Calculated properties

DFT (PBE) run on RuO2 in P42/mnm finished: mean atomic volume = 11 A^3/atom; vs experiment: volume 10.46 Å³/atom (diffraction)
HSE06@PBE run on MoSeTe in R3m, 2D slab, 3 monolayers (remark: doubtful: the step to a band edge, which was taken from another method's bands, may not hold here) finished: calculated energy gap = 0.8 eV
PBE+D3(BJ) run on nevskite (BiSe), neutral Bi antisite on the Se site (site 3 of 3), calculated in a cell of 36 atoms finished: mean outward relaxation of the nearest neighbours around the defect = 0.015 Å, maximum host-atom displacement = 0.123 Å
HSE06 hybrid DFT run on ordered Sb2Se1.5Te0.25S1.25, 2D slab (remark: doubtful: a label or description may not fit the structure that was computed) finished: calculated energy gap = 1.1 eV
DFT (PBEsol) run on Li4AuCuSb2 in R3m finished: ΔEf = -0.5 eV per atom
HSE06@PBE run on Ga3Al2P2As3 in Imm2, (100) surface, 8.0 Å film (remark: doubtful: the k-points may have missed a band edge, or a crossing of bands) finished: calculated energy gap = 1.9 eV
r2SCAN+D4 run on (11-20) In2CaP2 surface in P63/mmc, d_slab = 6.0 Å (remark: doubtful: it includes the strain energy of another functional's geometry) finished: surface energy γ = 1.0 J m-2
DFT (PBEsol) run on InAl2GaAsPSb2 in Cm finished: ΔEf = -0.2 eV per atom
SevenNet-l3i5+D3(BJ) (machine-learned potential) run on zinc-blende GaN in F-43m, Se incorporated on the N sublattice, 1 of 16 replaced finished: energy of substitution = 2.2 eV
DFT (PBEsol) run on VTiHf2Si8 in Cm finished: mean atomic volume = 15 A^3/atom
optB86b-vdW run on (111) Cu3Au-type Zn3Ti surface, d_slab = 8.9 Å finished: calculated energy gap = 0.0 eV
PW91 run on CaF2-type CoSi2, neutral Si antisite on the Co site, calculated in a cell of 24 atoms finished: mean density of states in a window of roughly ±0.4 eV centred on EF = 0.247 states/eV per atom
DFT (PBEsol) run on (100) Pb3SSe2 surface in Immm, d_slab = 8.5 Å finished: ionisation energy = 4.6 eV
MACE-MPA-0 (machine-learned potential) run on C14 Laves phase CrBe2 finished: ΔEf = -0.2 eV per atom
PBE0@PBE run on ordered GaSe0.25S0.75 in Cm, 2D slab, 2 monolayers finished: calculated energy gap = 3.5 eV
HSE06@PBE run on (110) zinc-blende AlSb surface, d_slab = 8.7 Å finished: ionisation energy = 5.2 eV; vs experiment: ionisation energy 5.22 eV (single crystal, (110) face, 2e+17 carriers per cm³, 300 K, p-type, photoemission threshold)